Calculated properties

Calculations on ZnIn2GeO6 in P-3m1 with HSE06+D3(BJ) yield a calculated smallest direct gap of 0.532 eV.
Calculations on ordered NbReS$_{2.5}$Te$_{1.5}$ in P3m1, trigonal with HSE06+D3(BJ) yield a density of states within about 0.4 eV of the Fermi level of 0.566 states/eV per atom.
Calculations on Sc$_{2}$FeAl$_{4}$Sn$_{2}$ in I4/mmm, tetragonal with MS-PBEl yield a density of states within about 0.2 eV of the Fermi level of 0.327 states/eV per atom.
With PBEsol+DMFT, we obtain for NbCo$_{4}$Al$_{3}$ in I4/mmm, tetragonal (under biaxial strain of +2% in the (001) plane, other dimensions fixed) a largest lasting moment of a d shell in the paramagnet of 0.382 μB, a largest instantaneous moment of a d shell of 1.703 μB and a mass enhancement of the quasiparticles of 1.720.
Calculations on MgCoNi$_{2}$B in P4/mmm, tetragonal with HSE06 hybrid DFT yield an elastic constant C33 of 390.1 GPa, an elastic constant C44 of 81.29 GPa, a Poisson's ratio (Hill average) of 0.286, a longitudinal speed of sound in a polycrystal of 6.714 km/s, a transverse speed of sound in a polycrystal of 3.676 km/s and an elastic Debye temperature of 549.6 K.
When unstrained SmCo3B2 (P6/mmm) is measured, the volume is 11.29 Å³/atom (diffraction). Calculations on samarium cobalt boride (SmCo3B2) in P6/mmm, no. 191 (-2.4% uniaxial strain parallel to [0001]) with DFT (PBEsol) yield a volume of 11 Å³/atom.
With vdW-DF-cx, we obtain for Hf$_{2}$Fe$_{2}$Zn in Immm, orthorhombic a density of states within about 0.2 eV of the Fermi level of 0.727 states/eV per atom.
With HSE06 hybrid DFT, we obtain for ordered Cd$_{0.75}$Zn$_{0.25}$Se$_{0.625}$Te$_{0.375}$ in P3m1, trigonal (applied [0001]–[1$\bar{1}$00] shear of +2.25%) a calculated band gap of 0.9 eV.
Calculations on ordered In$_{0.4}$Al$_{0.6}$As$_{0.6}$Sb$_{0.4}$ in Imm2, orthorhombic ((001)-plane biaxial strain: +1%) with PBE0 yield a calculated smallest direct gap of 1.668 eV.
Calculations on GaAl$_{3}$N$_{3}$Sb in Cm, monoclinic with r2SCAN+SOC (remark: doubtful: it includes the strain energy of another functional's geometry) yield a formation energy of -0.7 eV/atom.
Calculations on ordered MnCo$_{2}$Si$_{0.5}$Ge$_{0.5}$ in P4/mmm, tetragonal ((001)-plane biaxial strain: -1%) with r2SCAN meta-GGA yield a volume of 11 Å³/atom.
With PET-OMAD-S (machine-learned potential), we obtain for Ti3Ru2Cu in I4/mmm (I4/mmm order with 67% unlike pairs) a formation energy of -0.5 eV/atom.
With DFT (PBEsol), we obtain for Mg$_{2}$YbWO$_{6}$ in R3, rhombohedral a volume of 11 Å³/atom.
With rev-vdW-DF2, we obtain for ZrSn$_{3}$TeS$_{7}$ in Pm, monoclinic a density of states within about 0.4 eV of the Fermi level of 0.135 states/eV per atom.
Calculations on SrNiPdSi in P6$_{3}$mc, hexagonal with DFT (PBEsol) yield a volume of 19 Å³/atom.
With SevenNet-l3i5 (machine-learned potential), we obtain for PdRu in P$\bar{3}$m1, trigonal a shear modulus (Hill average) of 59.40 GPa, a Young's modulus (Hill average) of 163.4 GPa, an elastic constant C11 of 311.3 GPa, an elastic constant C12 of 183.6 GPa, an elastic constant C13 of 163.2 GPa and an elastic constant C33 of 326.4 GPa.
With DFT (PBEsol), we obtain for Tl$_{3}$ClBr$_{2}$ in P$\bar{3}$m1, trigonal a bulk modulus of 22 GPa.
With r2SCAN meta-GGA, we obtain for In2AlSb3 in I4/mmm (-1.5% uniaxial strain along [110]) a density of states within about 0.2 eV of the Fermi level of 0.551 states/eV per atom, an energy relative to the unstrained cell of 1.955 meV/atom and a uniaxial stress, positive in tension of -1.688 GPa.
Calculations on CrRu$_{3}$Al$_{2}$ in Cmmm, orthorhombic with SevenNet-0 (machine-learned potential) yield a volume of 13 Å³/atom.
With DFT (PBEsol), we obtain for ZnIrBr$_{6}$ in P3, trigonal a density of states within about 0.4 eV of the Fermi level of 0.575 states/eV per atom.
With r2SCAN meta-GGA, we obtain for NiAs-type ScTe ([11$\bar{2}$0] axis strained uniaxially by -1.6%) a density of states within about 0.2 eV of the Fermi level of 0.768 states/eV per atom, a mean Fermi velocity of 3.089 10⁵ m/s, an energy relative to the unstrained cell of 1.281 meV/atom and a uniaxial stress, positive in tension of -1.118 GPa.
With rev-vdW-DF2, we obtain for Ge2Te3 in P-31m (+0.5% uniaxial strain along [0001]) a volume of 30 Å³/atom.
Calculations on Sc$_{4}$P$_{3}$Bi in Pm$\bar{3}$m, cubic with MACE-MPA-0 (machine-learned potential) yield a shear modulus (Hill average) of 55.09 GPa, a Young's modulus (Hill average) of 135.6 GPa, an elastic constant C11 of 195.1 GPa, an elastic constant C12 of 28.60 GPa, an elastic constant C44 of 41.54 GPa and a Poisson's ratio (Hill average) of 0.231.
Calculations on K4Ca4AsP3 in P-1 with r2SCAN meta-GGA (remark: doubtful) yield a hole mass (harmonic mean over directions) of 1.479 m_e.
Calculations on NiAs-type BaO in P63/mmc (-3% biaxial strain in the (10-10) plane) with AM05 (remark: doubtful) yield a hole mass (harmonic mean over directions) of 0.775 m_e.
Calculations on Ni$_{3}$Sb$_{4}$ in C2/m, monoclinic (at a pressure of 7.5 GPa) with r2SCAN meta-GGA yield a longest distance from Sb to its first shell of neighbours of 2.824 Å and a change in volume of -6.171 %.
Calculations on ordered Cd$_{0.6}$Mg$_{0.4}$S$_{0.2}$Se$_{0.8}$ in R3m, rhombohedral with HSE06 hybrid DFT yield a calculated band gap of 2.0 eV.
With r2SCAN meta-GGA, we obtain for HgMg$_{2}$S$_{2}$Se in P3m1, trigonal a volume of 25 Å³/atom.
With DFT (PBEsol), we obtain for K$_{2}$NaZnF$_{6}$ in I4/m, tetragonal a formation energy of -2.4 eV/atom.
With r2SCAN meta-GGA, we obtain for Sr$_{9}$Cd$_{4}$Bi$_{9}$ in Pbam, orthorhombic (under biaxial strain of +2% in the (010) plane, other dimensions fixed) a density of states within about 0.4 eV of the Fermi level of 0.294 states/eV per atom, an energy relative to the unstrained cell of 6.622 meV/atom and a mean in-plane stress, positive in tension of 1.433 GPa.
Calculations on alpha-N in Pa-3 with rev-vdW-DF2 yield an electron effective mass of 1.79 m_e.
With HISS, we obtain for ordered Al$_{0.5}$Ga$_{0.5}$PTe$_{2}$Se$_{2}$ in P1, triclinic ([100] axis strained uniaxially by -0.5%) an electron effective mass of 0.57 m_e.